K<sub>3</sub>GaCl<sub>6</sub> (space group No. 225) by WC → atomic volume 29 Å³ per atom
InZrCN (space group No. 123) by PET-MAD-S 1.6 (machine-learned potential) → atomic volume 13 Å³ per atom
rock-salt hafnium(III) nitride (space group No. 225) by WC → atomic volume 11 Å³ per atom [lab value: volume 11.53 Å³/atom (diffraction)]
magnesium metagermanate (space group No. 12) by DFT-PBEsol → atomic volume 11 Å³ per atom [lab value: MgGeO3 (C2/c): volume 10.88 Å³/atom (293 K, diffraction)]
ferroelectric LiNbO3 (space group R3c) by DFT-r2SCAN → atomic volume 11 Å³ per atom [lab value: volume 10.62 Å³/atom (300 K, diffraction)]
Si5C (space group Imm2) by Tersoff (force field) (remark: doubtful: it relaxed to a cell whose proportions differ from the given one's by over 8%) → atomic volume 16 Å³ per atom
TiZrO<sub>4</sub> (space group No. 119) by PET-OMat-S (machine-learned potential) → atomic volume 13 Å³ per atom
hafnium(IV) carbide (space group No. 139) by SevenNet-0 (machine-learned potential) → atomic volume 13 Å³ per atom
TiCo (space group No. 123) by MEAM (force field) → atomic volume 12 Å³ per atom
beta-trigermanium tetranitride (space group No. 176) by PET-MAD-S 1.6+D3(BJ) (machine-learned potential) → atomic volume 12 Å³ per atom
CsCl-type LiPb by DFT-PBEsol → atomic volume 22 Å³ per atom [lab value: volume 21.84 Å³/atom (diffraction)]
AlGaB<sub>2</sub>As<sub>4</sub> (space group No. 111) by DFT-PBEsol → atomic volume 18 Å³ per atom